DFT results

* tetragonal Au2 Cu1 In1 (space group I-4m2): GGA-PBEsol (remark: without LO-TO splitting) highest zone-center phonon 156 cm-1
* tetragonal Hg1 O4 W1 (space group I4_1/a): GGA-PBEsol (remark: without LO-TO splitting) highest zone-center phonon 872 cm-1 [measured: Hg1 O4 W1 (C2/c): highest zone-centre phonon 924 cm⁻¹ (powder, Raman scattering at ambient pressure)]
* hexagonal Eu1 Pt1 (space group P6_3/mmc): HSE06 (remark: without LO-TO splitting) highest zone-center phonon 145 cm-1
* CoPd3Pt3 (space group R3m): SevenNet-0 (machine-learned potential) (remark: without LO-TO splitting) highest zone-center phonon 230 cm-1
* C8H6Se2 (space group P21/c): PET-OMat-S+D3(BJ) (machine-learned potential) (remark: without LO-TO splitting) highest zone-center phonon 3170 cm-1
* monoclinic C8H8Br4 (space group P2_1/c), pressurized to 1.5 GPa: rVV10 (remark: without LO-TO splitting) highest zone-center phonon 3040 cm-1
* Sr2GaP2O8F2 (space group P21/c), +1.5% biaxial strain in the (001) plane: r²SCAN (remark: without LO-TO splitting) highest zone-center phonon 1059 cm-1
* HfMgTi2As2 (space group I4mm): SevenNet-0 (machine-learned potential) (remark: without LO-TO splitting) highest zone-center phonon 268 cm-1
* monoclinic C2 N4 O4 S3 (space group C2/c), pressurized to 1.5 GPa: HSE06+D3(BJ) (remark: without LO-TO splitting) highest zone-center phonon 1647 cm-1
* rhombohedral La2 O6 Sr1 Ti1 (space group R-3): SevenNet-l3i5 (machine-learned potential) (remark: without LO-TO splitting) highest zone-center phonon 634 cm-1
* tetragonal Au5 Ni1 Sb1 (space group P4/mmm): HSE06 (remark: without LO-TO splitting) highest zone-center phonon 155 cm-1
* tetragonal Ni4 Ti3 (space group I4/mmm): EAM (force field) (remark: doubtful: it relaxed to a cell whose proportions differ from the given one's by over 8%; without LO-TO splitting) highest zone-center phonon 284 cm-1
* cubic Cu7 Pb1 (space group Fm-3m): GGA-PBEsol (remark: without LO-TO splitting) highest zone-center phonon 245 cm-1
* orthorhombic Ir1 V11 (space group Immm): PET-OMat-S (machine-learned potential) (remark: without LO-TO splitting) highest zone-center phonon 287 cm-1
* hexagonal Cu15 Pt1 (space group P-6m2): EAM (force field) (remark: without LO-TO splitting) highest zone-center phonon 278 cm-1
* monoclinic Bi2 Ge2 S7 (space group C2/m): MACE-MPA-0 (machine-learned potential) (remark: without LO-TO splitting) highest zone-center phonon 328 cm-1
* monoclinic In2 O2 S3 Sr2 (space group C2/m): MACE-MPA-0 (machine-learned potential) (remark: without LO-TO splitting) highest zone-center phonon 518 cm-1
* cubic Ca1 Si2 (space group P4_332): PET-OMAD-S (machine-learned potential) (remark: without LO-TO splitting) highest zone-center phonon 471 cm-1 [measured: Ca1 Si2 (layered Zintl phase, R-3m): highest zone-centre phonon 415 cm⁻¹ (powder, Raman spectroscopy)]
* orthorhombic Hf2 S2 Se1 Te1 (space group Imm2): PET-MAD-S 1.6 (machine-learned potential) (remark: without LO-TO splitting) highest zone-center phonon 319 cm-1
* monoclinic C7H11NO4 (space group P2_1), pressurized to 1 GPa: r2SCAN+D3(BJ) (remark: without LO-TO splitting) highest zone-center phonon 3636 cm-1
* rhombohedral H6 La1 Rh1 (space group R-3m): GGA-PBEsol (remark: without LO-TO splitting) highest zone-center phonon 1947 cm-1
* tetragonal ordered PdS0.5Se0.5 (space group P-4m2): GAM (remark: without LO-TO splitting) highest zone-center phonon 309 cm-1
* C2H12F6N6Ti (space group C2/m): PET-OMat-S+D3(BJ) (machine-learned potential) (remark: without LO-TO splitting) highest zone-center phonon 3472 cm-1
* CSe2 (space group P42/mnm): rVV10 (remark: without LO-TO splitting) highest zone-center phonon 1230 cm-1